First-principles data

[DFT (LDA)] TiVC2 (space group P4/mmm), (110) surface, 8.4 Å film: vacuum work function = 4.3 eV
[AM05] moganite (SiO₂) (space group C2/c), (001) slab, d_slab = 13.7 Å (remark: doubtful: it includes the strain energy of another functional's geometry): surface formation energy = 2.3 J/m^2; vs experiment: SiO2 (phase not stated): mean surface energy 0.2577 J/m² (powder, filler surface in air, sum of dispersion and polar components, gravimetric wetting measurement)
[DFT-r2SCAN] (11-20) CdZnS₂ surface (space group P3m1), d_slab = 5.9 Å: electron affinity = 3.6 eV
[SCAN] (110) Li₄SrN₂ surface (space group I4₁/amd), d_slab = 4.0 Å: vacuum work function = 2.9 eV
[GW (G0W0@PBE)] rock-salt BaS: calculated energy gap = 3.3 eV; vs experiment: optical gap 3.88 eV (at an unstated temperature)
[DFT-r2SCAN] CuNiSn₈ (space group C222): volume = 23 Å³ per atom
[DFT-PBEsol] In₂SeS₂ (space group Cc), chlorine at the selenium position, dopant: Cl, 25% (remark: doubtful: the moment doesn't fit the electron count, so bands are partly filled on this k-mesh): total spin moment per cell = 0.778 Bohr magnetons, maximum local spin moment = 0.160 Bohr magnetons
[PET-MAD-S 1.6 (machine-learned potential)] Zn2Al3 (space group Immm): isotropic shear modulus μ (Hill approximation) = 29.50 GPa, polycrystalline Young's modulus (Hill) = 77.18 GPa
[PBE+D3] MgGa₂SnN₄ (space group Pm) (remark: doubtful: the cell isn't fully relaxed): volume = 13 Å³ per atom
[RPBE] Cr (space group Im-3m), (111) surface, 9.9 Å film (remark: doubtful): vacuum work function = 3.9 eV; vs experiment: Cr (A2 (bcc), Im-3m): work function 4.37 eV (photoelectric)
[PET-OMAD-S (machine-learned potential)] Ga5P2As3 (space group R3m), (11-20) surface, 6.0 Å film: surface formation energy = 0.7 J/m^2
[PBE+D3(BJ)] HfTaSe₂Te₂ (space group Pm), two-dimensional (2D) nanosheet, 3 layers thick: cleavage energy E_cl = 0.6 J/m^2